First-principles data

| Crystal | Space group | Case | Functional | Remark | Result | measured |
|---|---|---|---|---|---|---|
| Mn2Ni2PdCu | I4mm | - | r²SCAN | - | heat of formation -0.22 eV atom⁻¹ | - |
| C2F6Hg2O6S2 | P-1 | - | LDA | - | computed band gap 3.50 eV | - |
| ordered Cs0.5Rb0.5HCl2 | I422 | - | PBEsol | doubtful | reciprocal of the direction-averaged inverse hole effective mass 1.333 m0 | - |
| molybdenum tetrabromide | C2/m | uniaxial strain ε = +0.8% along [001] | LDA | - | net magnetic moment μ 0.00 μ_B/atom | - |
| Sr3Fe2O4Br2 | I4/mmm | - | PBEsol | - | density of states N(E) averaged over approximately EF ± 0.4 eV 0.378 states/eV per atom; spin polarisation near the Fermi level -68.68 %; G_VRH 30.47 GPa; VRH-averaged elastic modulus E 71.84 GPa; elastic stiffness constant C11 144.4 GPa; elastic stiffness constant C12 50.49 GPa | - |
| PbRhF6 | R-3m | - | r2SCAN+rVV10 | - | computed band gap 0.00 eV | - |
| ordered Zr1.5Ti1.5CN2 | Pmm2 | - | PET-OMAD-S (machine-learned potential) | - | bulk modulus B 241 GPa | - |
| Ag2Al | Immm | - | r²SCAN | - | density of states N(E) averaged over approximately EF ± 0.4 eV 0.229 states/eV per atom | - |
| CrTeBr | C2/m | - | r²SCAN | - | computed band gap 0.54 eV | - |
| MgZn3S4 | P-43m | - | evGW@r2SCAN | - | computed minimum direct energy gap 4.192 eV | Zn0.75Mg0.25S (alloy, P63mc): band gap 3.95 eV (film, 300 K, optical transmission) |
| Pt2NiAl3 | P-4m2 | - | PBEsol+DMFT | - | largest persistent d-electron local moment in the paramagnet 0.162 μ_B; instantaneous d-shell moment (maximum over sites) 1.039 μ_B; mass enhancement m*/m 1.311 | - |
| BeZn6S7 | R3m | - | PET-OMat-S (machine-learned potential) | without LO-TO splitting | highest optical phonon frequency at Γ 583 cm⁻¹ | - |
| Mn3Ge | Pm-3m | spins parallel | PBEsol | - | density of states N(E) averaged over approximately EF ± 0.2 eV 1.130 states/eV per atom; mean magnitude of the group velocity on the Fermi surface 1.836 10⁵ m/s; spin polarisation near the Fermi level 61.46 %; highest spin magnetic moment among all atomic sites 1.693 μ_B | Mn3Ge (P63/mmc): ordered moment 2.2 μB (for Mn, give or take 0.1, at 10 K, by polarised neutron diffraction, on a single crystal) |
| K2Ge2F4ICl | Pm | - | r²SCAN | doubtful | reciprocal of the direction-averaged inverse hole effective mass 1.794 m0 | - |
| AsSe | C2/c | at 4.5 GPa | rev-vdW-DF2 | - | computed minimum direct energy gap 0.506 eV | - |
| Ni2PdIn2 | P3m1 | - | PBEsol | - | density of states N(E) averaged over approximately EF ± 0.2 eV 0.552 states/eV per atom; G_VRH 42.00 GPa; VRH-averaged elastic modulus E 113.7 GPa; elastic stiffness constant C11 183.3 GPa; elastic stiffness constant C12 115.8 GPa; elastic stiffness constant C13 79.69 GPa | - |
| PtCoNi4 | Pmmm | - | SCAN+rVV10 | - | density of states N(E) averaged over approximately EF ± 0.2 eV 0.882 states/eV per atom; spin polarisation near the Fermi level -63.97 %; highest spin magnetic moment among all atomic sites 2.041 μ_B | - |
| MgZrPd | P-62m | - | r²SCAN | without LO-TO splitting | highest optical phonon frequency at Γ 321 cm⁻¹ | - |
| Sr2Mn4GaSi3 | Amm2 | - | PBEsol | - | heat of formation -0.26 eV atom⁻¹ | - |
| BaPb5 | P6/mmm | keeping the BaSn5 lattice | WC | doubtful | density of states N(E) averaged over approximately EF ± 0.2 eV 0.432 states/eV per atom | - |
| Ca2TeSe2 | I4/mmm | keeping the Ba2TeSe2 lattice | GLLB-SC | - | computed minimum direct energy gap 1.802 eV | - |
| GdYP2 | R-3m | +2.4% equibiaxial strain in (0001) | PBEsol | - | ε⊥ (normal to the (0001) plane) -1.942 % | - |
| NbTi2SSe5 | P3m1 | +2% equibiaxial strain in (0001) | r2SCAN+rVV10 | - | density of states N(E) averaged over approximately EF ± 0.2 eV 0.441 states/eV per atom; total energy per atom referenced to zero strain 7.575 meV atom⁻¹; average in-plane stress (tensile positive) 2.920 GPa | - |
| Ag2SnS2Te | Cmc21 | +0.5% uniaxial strain along [100] | SCAN0 | - | computed minimum direct energy gap 1.993 eV | - |
| Sc4AuCu2Zn | R-3m | - | r2SCAN+SOC | - | volume per atom 18.0 Å³/atom | - |
| Rn | P6_3/mmc | - | RS-DDH | - | computed minimum direct energy gap 8.065 eV | - |
| PtAlIn | P4/nmm | - | SevenNet-0 (machine-learned potential) | - | volume per atom 20.0 Å³/atom | - |
| Mg3ZnSTe3 | R3m | - | HSE06 | - | heat of formation -1.01 eV atom⁻¹ | - |
| wurtzite germanium carbide | P6_3mc | - | r²SCAN | - | density 5.893 g cm⁻³; mean distance to the closest neighbouring atom 1.976 Å; unit-cell parameter a 3.222 Å; c lattice constant 5.305 Å; d_min(Ge–any atom) 1.976 Å | - |
| silica | P2_1/c | - | PET-OMAD-S (machine-learned potential) | - | volume per atom 16.5 Å³/atom | SiO2 (P3221): volume 12.56 Å³/atom (diffraction) |
| Si2GeSn | Pmm2 | - | B3PW91 | - | computed band gap 1.07 eV | - |
| ordered Ba0.25Ca0.75O | Cmmm | - | vdW-DF2 | - | reciprocal of the direction-averaged inverse hole effective mass 0.979 m0 | - |